{"compound": "In3YN4", "space_group": "Cmmm", "method": "LDA", "remark": "doubtful: it includes the strain energy of another functional's geometry", "formation energy from the elements [eV atom⁻¹]": -0.53}
{"compound": "Cu5AgI6", "space_group": "Pm", "method": "PBE", "B_0 [GPa]": 36}
{"compound": "monoclinic AlGaO3", "space_group": "C2/m", "system": "(001) surface plane, 5.6 Å slab", "method": "MACE-MPA-0 (machine-learned potential)", "surface formation energy [J/m²]": 0.70}
{"compound": "MnP-type PdSi", "method": "PBE", "volume [Å3/atom]": 15.1, "experimental value": "volume 14.51 Å³/atom (diffraction)"}
{"compound": "ZnMg2O3", "space_group": "Immm", "system": "(001) surface plane, 18.1 Å slab", "method": "PBE", "E_vac − E_VBM [eV]": 4.41}
{"compound": "TaZr4C5", "space_group": "I4/mmm", "system": "(110) surface plane, 9.2 Å slab", "method": "rev-vdW-DF2", "density of electronic states g(E) within roughly 0.2 eV on either side of the Fermi level [states/eV per atom]": 0.200}
{"compound": "M-type LuTaO4", "space_group": "C2/c", "method": "WC", "theoretical largest spacing between adjacent energy levels near the Fermi level [eV]": 3.885, "theoretical HOMO-LUMO gap [eV]": 3.885}
{"compound": "TaHfSi", "space_group": "Pnma", "system": "(010) surface plane, 5.4 Å slab", "method": "optB88-vdW", "work function Φ [eV]": 4.08}
{"compound": "GeS", "space_group": "R3m", "system": "(11-20) surface plane, 15.0 Å slab", "method": "r2SCAN", "remark": "doubtful: the cells may differ in a second way, such as a distortion that only some of them made, so their differences needn't come from the stated change", "theoretical band gap E_g [eV]": 0.81, "experimental value": "bulk GeS (Pnma): band gap 1.65 eV"}
{"compound": "Pt2S2SeTe", "space_group": "Pm", "system": "neutral Te interstitial, 24-atom cell", "method": "PBE+D3(BJ)", "maximum host-atom displacement [angstrom]": 2.777}
{"compound": "AlAs", "system": "slab model of the (110) surface, thickness: approx. 10 Å", "method": "AM05", "E_vac − E_VBM [eV]": 5.30}
{"compound": "NiPtSi", "space_group": "F-43m", "method": "PBEsol", "volume [Å3/atom]": 13.7}